compound	space group	functional	result	experiment
orthorhombic Cu2MgSiS4	Pmn21	r²SCAN+D3	length of lattice vector a 7.502 Å; unit-cell parameter b 6.364 Å; c lattice constant 6.138 Å	a = 7.563, b = 6.448, c = 6.179 Å (single crystal, single-crystal X-ray diffraction, on the paper's own axes)
hafnium tin carbide MAX phase	-	SCAN	length of lattice vector a 3.322 Å; c lattice constant 14.263 Å	a = 3.3, c = 14.4 Å